DFT results

## monoclinic Ta2S5 [P2/m], at a pressure of 3 GPa
PET-MAD-S 1.6 (machine-learned potential) results
volume: 23.4 Å³ per atom

## cubic ZnAc2Ge [Fm-3m]
LAK results
density of states within about 0.2 eV of the Fermi level: 0.699 states/eV per atom
mean Fermi velocity: 4.507 10⁵ m/s

## monoclinic Ni3TiSi3Ge [Pm], cell parameters taken from TiPt3Si3Ge
TPSS results
density of states within about 0.2 eV of the Fermi level: 0.694 states/eV per atom

## cubic BaTiO3 [Pm-3m], -1.5% uniaxial strain along [111]
DFT (PBEsol) results
theoretical smallest direct gap: 1.799 eV
expt.: unstrained BaTiO3 (Pm-3m): band gap = 3.41 eV (thermal gap from high-temperature equilibrium conductivity (above 600 C), conductivity minimum vs PO2)

## rhombohedral Pb2InCsF6 [R3]
DFT (PBE) results
elastic constant C33: 20.77 GPa
elastic constant C44: 12.24 GPa
Poisson's ratio (Hill average): 0.307
longitudinal speed of sound in a polycrystal: 2.411 km/s
transverse speed of sound in a polycrystal: 1.271 km/s
elastic Debye temperature: 148.7 K

## rhombohedral GaInO3 [R-3]
PBE0@PBE results
theoretical smallest direct gap: 3.873 eV
expt.: GaInO3 (β-Ga2O3 type, C2/m): band gap = 3.3 eV (approximate)

## HfSSe, ultrathin sheet
DFT (PBEsol) results
remark: without LO-TO splitting
top optical phonon: 310 cm⁻¹

## GeSSe, ultrathin sheet
DFT (PBE) results
remark: doubtful
ionization potential: 6.07 eV

## rhombohedral GaScMg3O6 [R3m]
SevenNet-l3i5 (machine-learned potential) results
lowest optical phonon at the zone centre (negative if imaginary): 75.59 cm⁻¹

## orthorhombic NbZrN2 [Imma]
DFT (PBEsol) results
density of states within about 0.4 eV of the Fermi level: 0.382 states/eV per atom

## orthorhombic Zn3Fe3Sm2Si3 [Amm2]
DFT (PBE) results
volume: 16.8 Å³ per atom

## α-quartz SiO2, at a pressure of 3 GPa
DFT (PBE) results
mean electron mass: 0.49 electron masses
expt.: SiO2 (amorphous): electron mass = 0.5 m_e (film, tunnelling effective mass, thermally grown thin oxide, Fowler-Nordheim tunnelling)

## Cd5STe4 [I4/mmm]
vdW-DF-C09 results
density of states within about 0.2 eV of the Fermi level: 0.348 states/eV per atom

## L12 Cu3Au, +1.5% shear, axes [110] and [001]
DFT (PBE) results
density of states within about 0.2 eV of the Fermi level: 0.283 states/eV per atom
mean Fermi velocity: 8.350 10⁵ m/s
energy relative to the unstrained cell: 0.681 meV/atom
shear stress: 1.154 GPa

## theophrastite (H2NiO2)
vdW-DF-C09 results
volume: 7.2 Å³ per atom
expt.: volume = 7.80 Å³/atom (293 K, diffraction)

## tetragonal Ir2GeSi2 [I4/mmm]
DFT (PBEsol) results
density: 10.78 g/cm³
mean distance to the nearest neighbour: 2.499 Å
lattice constant a: 4.076 Å
lattice constant c: 9.515 Å
mean distance from the Ir site to its 4 nearest neighbours: 2.375 Å

## orthorhombic TaVO4 [Cmc21]
PET-OMat-S (machine-learned potential) results
remark: not the ground state; without LO-TO splitting
top optical phonon: 959 cm⁻¹

## cubic Hg4ScY3 [Im-3m]
DFT-LDA results
density of states within about 0.2 eV of the Fermi level: 1.136 states/eV per atom

## trigonal TaWS2Se2 [P3m1]
rev-vdW-DF2 results
theoretical band gap: 0.00 eV

## trigonal In2TeSe [P3m1]
r2SCAN+D3(BJ) results
bulk modulus: 24 GPa

## CaTiO2Te [P3m1], +6.75% shear strain between [0001] and [1-100]
r2SCAN meta-GGA results
density of states within about 0.2 eV of the Fermi level: 0.134 states/eV per atom
energy relative to the unstrained cell: 10.48 meV/atom
shear stress: 2.740 GPa

## tetragonal ZrS [P4/nmm], (001) in-plane biaxial strain of -1.5%
rev-vdW-DF2 results
volume: 17.6 Å³ per atom
expt.: unstrained ZrS (P4/nmm): volume = 19.88 Å³/atom (diffraction)

## trigonal Zr3Sn3C4Ge2 [P3m1]
r2SCAN+rVV10 results
theoretical band gap: 0.00 eV

## orthorhombic WHfO5 [Pmn21]
DFT (PBE) results
remark: doubtful
hole mass (harmonic mean over directions): 3.086 m_e